{"formula": "Pd2SiGe (010)", "sg": "Pmc21", "case": "d_slab = 6.2 Å", "xc": "PBEsol", "vacuum work function [eV]": 4.38}
{"formula": "Sn2SSe", "sg": "R-3m", "case": "Br at the Se position (Br_{Se}), substitution level 1/7", "xc": "PBE", "remark": "doubtful", "energy of substitution [eV]": 0.05}
{"formula": "Co3NiSi4", "sg": "R3", "xc": "GFN1-xTB (tight binding)", "atomic volume [Å3/atom]": 11.7}
{"formula": "NiAs-type CrSb", "sg": "P63/mmc", "xc": "r²SCAN", "average DOS within approximately ±0.4 eV of the Fermi level [states/eV per atom]": 0.413, "spin polarisation near the Fermi level [%]": 63.47, "largest on-site spin moment [Bohr magnetons]": 3.329, "experiment": "ordered moment = 2.7 μB (hexagonal, for Cr, neutron diffraction)"}
{"formula": "CuAlSn2O6", "sg": "R3", "case": "Ga at the Al position (Ga_{Al}), substitution level 1/4", "xc": "PBE", "average DOS within approximately ±0.4 eV of the Fermi level [states/eV per atom]": 0.147}
{"formula": "MoSTe", "sg": "R3m", "case": "two-dimensional (2D) nanosheet, 1-layer slab", "xc": "PBE+D3(BJ)", "remark": "doubtful", "E_vac − E_VBM [eV]": 4.43}
{"formula": "Sb2Se2Te", "sg": "R-3m", "case": "two-dimensional (2D) nanosheet, 1-layer slab", "xc": "PBE+D3", "EA [eV]": 4.62}
{"formula": "HfSSe", "sg": "Cm", "xc": "LDA", "remark": "doubtful: it includes the strain energy of another functional's geometry", "heat of formation [eV/atom]": -1.57}
{"formula": "Pt2Mo-type VNi2 (001)", "sg": "Immm", "case": "d_slab = 7.5 Å", "xc": "PBE", "average DOS within approximately ±0.2 eV of the Fermi level [states/eV per atom]": 1.408}
{"formula": "AgO", "sg": "P42/mmc", "case": "(101) surface, 11.1 Å film", "xc": "PBE", "vacuum work function [eV]": 5.41}
{"formula": "MnCoFe5Ni", "sg": "P4/mmm", "xc": "r²SCAN", "net magnetic moment μ [μB/atom]": 2.47}
{"formula": "wurtzite zinc oxide (10-10)", "sg": "P63mc", "case": "d_slab = 11.4 Å", "xc": "WC", "EA [eV]": 4.90, "experiment": "electron affinity = 4.6 eV (single crystal, (10-10) face, sputtered and annealed, extrapolated to time zero after annealing, ARUPS)"}
{"formula": "AlB3N4", "sg": "P3m1", "case": "(11-20) surface, 6.8 Å film", "xc": "PBE+D3", "E_vac − E_VBM [eV]": 5.36}
{"formula": "beta-LiAg", "sg": "Pm-3m", "xc": "PET-OMAD-S (machine-learned potential)", "bulk modulus B [GPa]": 48}
{"formula": "Sc5AlN6 (100)", "sg": "C2/m", "case": "d_slab = 19.9 Å", "xc": "r²SCAN", "EA [eV]": 2.99}
{"formula": "AlGa5As6", "sg": "Cm", "case": "neutral Al-on-As antisite defect (Al_{As}) (site 2 of 4), 36-atom cell, chemical potentials of the pure elements", "xc": "PBE", "defect formation energy [eV]": 2.72}
{"formula": "InTe (indium monotelluride)", "sg": "R3m", "case": "two-dimensional (2D) nanosheet, number of layers: 3", "xc": "LDA", "calculated electronic band gap [eV]": 0.54, "experiment": "InTe (P63/mmc): band gap = 2.1 eV (film, 1 layer, scanning tunnelling spectroscopy)"}
{"formula": "InOBr (indium oxybromide)", "sg": "Pmmn", "case": "two-dimensional (2D) nanosheet, 1-layer slab", "xc": "PBE+D3(BJ)", "mean nearest-neighbor separation [angstrom]": 2.330, "out-of-plane distance between the outermost atoms [angstrom]": 5.957, "length of lattice vector a [angstrom]": 3.652, "b-axis lattice constant [angstrom]": 4.082}
{"formula": "ZrTi2Cr2N5", "sg": "R3m", "case": "C substituting for N (next to 3 Ti and 3 Zr), 20% C", "xc": "r²SCAN", "average DOS within approximately ±0.4 eV of the Fermi level [states/eV per atom]": 0.225, "spin polarisation near the Fermi level [%]": -21.74, "total spin moment per cell [Bohr magnetons]": 5.051, "largest on-site spin moment [Bohr magnetons]": 2.309}
{"formula": "GaAlN2", "case": "slab cut parallel to the (11-20) plane, t ≈ 8 Å, outermost Al atoms replaced with Y", "xc": "LDA", "EA [eV]": 2.29}
{"formula": "zinc-blende tantalum carbide (110)", "case": "d_slab = 8.5 Å", "xc": "rev-vdW-DF2", "remark": "doubtful: it includes the strain energy of another functional's geometry", "surface energy γ [J/m2]": 2.51, "experiment": "TaC (phase not stated): mean surface energy = 1.29 J/m² (1373 K)"}
{"formula": "CuAu-I-type PtMn (101)", "case": "d_slab = 8.9 Å", "xc": "LDA", "remark": "not the ground state", "net magnetic moment μ [μB/atom]": 2.19}
{"formula": "Al2PAs", "sg": "R3m", "case": "neutral Al vacancy (V_{Al}) (next to 3 As and 1 P), 64-atom supercell under +1% (0001) biaxial strain ({111} of the parent cubic lattice)", "xc": "PBE+D3", "remark": "doubtful: the moment doesn't fit the electron count, so bands are partly filled on this k-mesh", "total spin moment per cell [Bohr magnetons]": 1.495, "largest on-site spin moment [Bohr magnetons]": 0.165}
{"formula": "fluorite-type PtIn2", "xc": "PBEsol", "average DOS within approximately ±0.4 eV of the Fermi level [states/eV per atom]": 0.376}
{"formula": "PdPtTe2Se2", "sg": "P3m1", "case": "neutral Pt vacancy, 24-atom cell, from the pure elements", "xc": "PBEsol", "defect formation energy [eV]": 1.82}
{"formula": "In4Ga4P2Sb3As3", "sg": "C2", "xc": "PBE", "density [g cm⁻³]": 5.133, "mean nearest-neighbor separation [angstrom]": 2.570, "length of lattice vector a [angstrom]": 8.563, "b-axis lattice constant [angstrom]": 24.41, "c [angstrom]": 6.068, "conventional unit-cell parameter β [°]": 134.8}
{"formula": "wurtzite GaAs", "sg": "P63mc", "case": "(11-20) surface, 12.0 Å film", "xc": "PET-OMAD-S (machine-learned potential)", "surface energy γ [J/m2]": 0.59, "experiment": "GaAs (F-43m): surface energy = 0.87 J/m² ((110) face, fracture energy, fracture experiments)"}
{"formula": "Sr2ZrTiO6", "sg": "I4/m", "case": "neutral Zr-on-Sr antisite defect (Zr_{Sr}), 40 atoms/cell", "xc": "r²SCAN", "total spin moment per cell [Bohr magnetons]": 2, "largest on-site spin moment [Bohr magnetons]": 0.518}
{"formula": "InSbSe3", "sg": "C2/m", "case": "two-dimensional (2D) nanosheet, 1-layer slab", "xc": "vdW-DF-C09", "vacuum work function [eV]": 5.60}
{"formula": "wurtzite beryllium oxide (10-10)", "case": "d_slab = 14.0 Å", "xc": "PBEsol", "mean nearest-neighbor separation [angstrom]": 1.606, "film thickness (nucleus to nucleus) [angstrom]": 12.38, "shortest interatomic distance [angstrom]": 1.502}
{"formula": "CaGeN2", "sg": "I-42d", "xc": "PBEsol+D3(BJ)", "calculated smallest direct gap [eV]": 2.802}
{"formula": "Mg3CdO4", "sg": "Pm-3m", "xc": "PBEsol", "bulk modulus B [GPa]": 155}